Simulation summary

When LiMg2IO6 in No. 146 is calculated with r2SCAN, the calculated E_gap is 3.62 eV.

Experimentally, AgSbO3 (Fd-3m) has a band gap of 2.3 eV (powder, spectroscopic ellipsometry). When AgSbO3 in No. 227 is calculated with HSE06, the calculated E_gap is 2.11 eV.

We ran r²SCAN+rVV10 on BaCuSi in P63/mmc and found that its calculated E_gap is 0.00 eV.

When Lu(SeO3)F in P21/m is calculated with HSE06, the calculated E_gap is 5.54 eV.

We ran HSE06 on HgInAlTe4 in No. 82 and found that its calculated E_gap is 1.50 eV.

When PbSnBr2 in R-3m is calculated with r²SCAN+rVV10, the calculated E_gap is 0.00 eV.

When FrBiF6 in No. 148 is calculated with r2SCAN, the calculated E_gap is 3.91 eV.

We ran r2SCAN on Hg2SnS4 in I-4 and found that its calculated E_gap is 1.11 eV.

When Li3LuBi2S6 in P-3m1 is calculated with r²SCAN+D4, the calculated E_gap is 1.94 eV.

When NdAlO3 perovskite in No. 167 is calculated with HSE06 (remark: 4f levels left out), the calculated E_gap is 5.73 eV.

We ran HSE06 on KLi2Cu3As2 in R-3m and found that its calculated E_gap is 0.81 eV.

When KNaTeO3 in No. 161 is calculated with HSE06, the calculated E_gap is 4.99 eV.

When Zn2GaSbN4 in No. 7 is calculated with r2SCAN, the calculated E_gap is 1.12 eV.

When Pb4AlSb3O13 in No. 160 is calculated with DD-r²SCANH with spin-orbit coupling, the calculated E_gap is 2.69 eV.

When Cs2GeCl4 in No. 62 is calculated with r²SCAN+rVV10, the calculated E_gap is 3.68 eV.

When KNO in No. 14 is calculated with HSE06, the calculated E_gap is 4.03 eV.